{"formula": "AsBIn2P2", "sg": "#119", "xc": "LDA", "theoretical band gap [eV]": 0.00}
{"formula": "CHf4N2", "sg": "#139", "xc": "r2SCAN", "theoretical band gap [eV]": 0.00}
{"formula": "scandium indium gallium nitride (ScInGaN3)", "sg": "#156", "xc": "HSE06", "theoretical band gap [eV]": 2.87}
{"formula": "cubic BAs", "sg": "F-43m", "case": "at 2.5 GPa", "xc": "HSE06", "theoretical band gap [eV]": 1.83, "measured": "BAs (cubic (zinc blende), F-43m) at ambient pressure: band gap 1.82 eV (single crystal, 300 K, UV-visible absorption)"}